DFT results

With r2SCAN+U, we obtain for Mo<sub>2</sub>Cs<sub>3</sub>F<sub>9</sub> (space group P6<sub>3</sub>/mmc) a highest magnetic moment on any atom of 1.59 μ_B, a magnetic polarization J of 0.00 T and an energetic preference for ferromagnetism over the lowest-lying alternative ordering of -73 meV per magnetic atom. With r²SCAN, we obtain for YLF (YLiF<sub>4</sub>) a volume of 12 Å^3/atom. Measurements on it find a volume of 11.93 Å³/atom (diffraction). With r²SCAN, we obtain for Zr<sub>2</sub>CsXeS<sub>4</sub> (space group P2/m) a volume of 27 Å^3/atom. Calculations on Sb<sub>2</sub>OCl<sub>8</sub> (space group P1) with r2SCAN+D4 yield a ΔH<sub>f</sub> of -0.9 eV atom⁻¹. With r2SCAN+rVV10, we obtain for FeKI<sub>4</sub> (space group P4/nbm) a volume of 41 Å^3/atom. Calculations on RbPbCl3 (space group Im-3) with r²SCAN yield a mass per unit volume of 3.83 g/cc and a crystal binding energy relative to isolated atoms of 3.22 eV atom⁻¹. With r²SCAN, we obtain for FeCa<sub>2</sub>O<sub>4</sub> (space group Cmce) a volume of 12 Å^3/atom. With r2SCAN+rVV10, we obtain for CrKCl<sub>3</sub> (space group Pnma) a highest magnetic moment on any atom of 3.52 μ_B, a magnetic polarization J of 0.40 T, a Fermi-level spin polarization magnitude of 100 % and an energetic preference for ferromagnetism over the lowest-lying alternative ordering of 33 meV per magnetic atom.